DFT results

With LC-ωPBE, we obtain for MgZrN2 (space group R-3m) (+2% biaxial strain in the (0001) plane, other dimensions held) a computed band gap Eg of 7.0 eV.
With PET-OMAD-S (machine-learned potential), we obtain for InAlO3 (space group R3c) a single-crystal elastic constant C44 of 88.87 GPa, a ν_VRH of 0.269, a longitudinal wave velocity of the polycrystalline aggregate of 6.979 km s⁻¹, a transverse acoustic velocity vT in polycrystalline form of 3.924 km s⁻¹ and a θD from the mean sound velocity of 599.1 K.
With PET-MAD-S 1.6 (machine-learned potential), we obtain for CdRb₃H₅ (space group I4/mcm) ((001) in-plane biaxial strain of +2.4%) an elastic strain energy of 1.897 meV per atom and an average in-plane stress (tensile positive) of 0.592 GPa.
With DFT (LDA), we obtain for WP (space group P63/mmc) (started as NiAs type) a density of states N(E) averaged over approximately EF ± 0.2 eV of 0.379 states/eV per atom and a mean magnitude of the group velocity on the Fermi surface of 6.837 10⁵ m/s.
With DFT (LDA), we obtain for Ga₂AgPt₂ (space group P-3m1) an atomic volume of 17 Å^3/atom.
Calculations on CoPtCu (space group Imm2) with WC yield a net magnetization of 0.7 Bohr magnetons per atom.
Calculations on ZrAuAl (space group F-43m) with DFT (r2SCAN) yield a computed direct gap Eg,dir of 0.737 eV.
With DFT (r2SCAN), we obtain for PdTiGe (space group P-62m) (+3.6% biaxial strain in (0001), no Poisson relaxation) a density of states N(E) averaged over approximately EF ± 0.2 eV of 0.411 states/eV per atom, an elastic strain energy of 40.64 meV per atom and an average in-plane stress (tensile positive) of 10.72 GPa.
Calculations on ordered Al₂Ge₀.₅Sn₀.₅O₅ (space group Amm2) with DFT (r2SCAN) yield a lowest optical-branch frequency at the BZ center (negative for an imaginary mode) of 141.7 cm⁻¹, an average high-frequency dielectric constant of 3.224 and a static refractive index n(0) averaged over directions of 1.796.
With BEEF-vdW, we obtain for Al₂CuNi (space group P4/mmm) an atomic volume of 13 Å^3/atom.
With EAM (force field), we obtain for TiAl3-type Pd₃Ta ((001) in-plane biaxial strain of +1.5%) an atomic volume of 16 Å^3/atom. As measured, unstrained Pd3Ta (I4/mmm) has a volume of 15.01 Å³/atom (diffraction).
Calculations on ZnBeMgSe₃ (space group P3m1) with r2SCANh yield an atomic volume of 22 Å^3/atom.
With r2SCAN+SOC, we obtain for VW₃C₄ (space group Amm2) a heat of formation of -0.2 eV per atom.
With DFT (r2SCAN), we obtain for ZnCu₂GeS₃Te (space group Cm) (shear strain of +3% between the [001] and [010] directions) a computed direct gap Eg,dir of 0.435 eV.
With DFT (r2SCAN), we obtain for HfVCSi (space group Pmn21) a density of states N(E) averaged over approximately EF ± 0.2 eV of 0.583 states/eV per atom.
With hybrid DFT (HSE06), we obtain for MnCo5As (space group P4/mmm) a net magnetization of 1.9 Bohr magnetons per atom.
With mBEEF, we obtain for HfPt₂Ge₂ (space group I4/mmm) an atomic volume of 17 Å^3/atom.
With DFT (r2SCAN), we obtain for B₄PSb₃ (space group R3m) (remark: without LO-TO splitting) a maximum zone-center phonon frequency (no LO-TO splitting) of 744 cm⁻¹.
Calculations on TlLi₂As (space group Fm-3m) (lattice fixed to that of Li₂TlSb) with hybrid DFT (HSE06) (remark: doubtful: the gap is so narrow that the bands may be crossed or inverted) yield a computed band gap Eg of 0.1 eV.
Calculations on Ni₂PdPt (space group Cmmm) with PBEsol+SOC yield a density of states N(E) averaged over approximately EF ± 0.4 eV of 1.564 states/eV per atom, a largest local spin magnetic moment μ_spin of 0.714 μB and a largest single-atom μ_orb (magnitude) of 0.114 μB.
With SCAN, we obtain for HgAg₂SiS₂Se₂ (space group Fmm2) a computed direct gap Eg,dir of 0.587 eV.
With DFT-PBEsol, we obtain for ordered Hf₀.₅Zr₀.₅SiAs (space group P4mm) a bulk modulus B of 134 GPa.
With DFT (r2SCAN), we obtain for In₂BAlSb₂P₂ (space group P1) (remark: doubtful) an electron effective mass m* of 0.20 m₀.
With DFT (r2SCAN), we obtain for matlockite-type BaFCl (shear strain of +1.2% between the [001] and [110] directions) a lowest optical-branch frequency at the BZ center (negative for an imaginary mode) of 81.83 cm⁻¹, an average high-frequency dielectric constant of 2.815 and a static refractive index n(0) averaged over directions of 1.678. Experimentally, unstrained BaFCl (tetragonal, P4/nmm) has a refractive index of 1.64 (at 589 nm, single index listed).